Calculated properties

According to r2SCAN, W2ReSi6 (space group C222) has a mass per unit volume of 10.04 g/cm³, a decomposition energy (negative if stable) of 172 meV per atom, a cohesive energy (E_coh) of 5.88 eV/atom and a DOS at the Fermi level of 0.51 per eV per atom.
At the PBEsol level, YBO3 (space group R-3c) shows a K_0 of 146 GPa. In experiments on YBO3 (monoclinic pseudo-vaterite, C2/c), the bulk modulus is 164 GPa (high-pressure powder XRD).